We ran PET-OMat-S (machine-learned potential) on rhombohedral CoCO3 (R-3c, No. 167) and found that its volume is 9.7 Å³ per atom. Experimentally, it has a volume of 9.39 Å³/atom (diffraction). We ran SevenNet-l3i5 (machine-learned potential) on monoclinic strontium hafnium molybdenum nitride (Sr2HfMoN4) (C2/m, No. 12) and found that its volume is 13.8 Å³ per atom. We ran GGA-PBEsol on NaCl-type LiBr and found that its volume is 19.8 Å³ per atom. As measured, LiBr (Fm-3m) has a volume of 20.81 Å³/atom (diffraction). When hexagonal LaGa2 intermetallic (P6/mmm, No. 191) is calculated with GGA-PBE, the volume is 24.1 Å³ per atom. In the lab, it shows a volume of 23.71 Å³/atom (diffraction). When monoclinic CsO3Cl (P2_1/m, No. 11) is calculated with GGA-PBEsol, the volume is 22.1 Å³ per atom. Experimentally, CsO3Cl (R3m) has a volume of 19.67 Å³/atom (298 K, diffraction). We ran PET-OMAD-S (machine-learned potential) on monoclinic In3Sb3P4As2 (Cm, No. 8) and found that its volume is 27.0 Å³ per atom. We ran PET-MAD-S 1.6 (machine-learned potential) on 2H-CuInO2 ((11-20) plane strained biaxially by -0.8%) and found that its volume is 13.5 Å³ per atom. When unstrained CuInO2 (R-3m) is measured, the volume is 13.60 Å³/atom (diffraction). When MoAl5 (P6322) is calculated with TPSS, the volume is 15.3 Å³ per atom. When MoAl5 (P6322) is measured, the volume is 15.43 Å³/atom (diffraction).